First-principles data

Calculations on tetragonal lanthanum orthoarsenate (LaAsO₄) (I4₁/amd) with a learned potential, Reuss's bound at 300 K, on a structure that the potential relaxed and DFT didn't yield a bulk modulus in the Reuss approximation at 300 K computed with a machine-learned force field of 119.2 GPa. Calculations on YCoC (P42/mmc) with a learned potential, Reuss's bound at 300 K, on a structure that the potential relaxed and DFT didn't yield a bulk modulus in the Reuss approximation at 300 K computed with a machine-learned force field of 135.2 GPa. Calculations on monoclinic Sc₂ZrS₅ (C2/m) with a learned potential, Reuss's bound at 300 K, on a structure that the potential relaxed and DFT didn't yield a bulk modulus in the Reuss approximation at 300 K computed with a machine-learned force field of 49.8 GPa. Calculations on beta-HfB₂O₅ with a learned potential, Reuss's bound at 300 K, on a structure that the potential relaxed and DFT didn't yield a bulk modulus in the Reuss approximation at 300 K computed with a machine-learned force field of 238.7 GPa. In the lab, it shows a bulk modulus of 223 GPa (single crystal, synchrotron single-crystal X-ray diffraction in a diamond anvil cell).